Au in Fm-3m, -3% uniaxial strain along [001] by PBEsol -> computed band gap 0.00 eV; vs experiment: unstrained Au (Fm-3m): band gap 0 eV (a metal, no gap)
Cu<sub>3</sub>Ir<sub>2</sub>Pt in P-6m2 by AM05 -> computed band gap 0.00 eV
PdIn in Pm-3m, +1.6% uniaxial strain along [110], other dimensions held by HSE06 -> computed band gap 0.00 eV; vs experiment: unstrained PdIn (B2, Pm-3m): band gap 0 eV (a metal, no gap)
TaTiN2 in P321 by HSE06 -> computed band gap 0.00 eV
K3Cu2AgC6 in C2/m by vdW-DF-cx -> computed band gap 1.89 eV
CdSe<sub>2</sub>Zn in P3m1, 2/2 superlattice by vdW-DF3-opt1 -> computed band gap 0.50 eV; vs experiment: CdSe2Zn (alloy, F-43m): band gap 2.1 eV (experimental value quoted from Adachi's 2009 compilation)
MgSr<sub>2</sub>Zn in Cmmm by HSE06 -> computed band gap 0.00 eV
As<sub>3</sub>Ga<sub>5</sub>PSb in Imm2, with the lattice vectors of Al<sub>5</sub>PAs<sub>3</sub>Sb by SCAN+rVV10 -> computed band gap 0.44 eV
Al<sub>3</sub>AsP<sub>2</sub> in C222, under 1.5 GPa by HSE06 -> computed band gap 2.00 eV
BaHf<sub>2</sub>O<sub>6</sub>Sr in R3 by HSE06 -> computed band gap 6.09 eV
Li2MgBr2Cl2 in Cmmm by DD-RSH-CAM -> computed band gap 7.93 eV
CaYCo2Ge2 in C2/m by HSE06 -> computed band gap 0.00 eV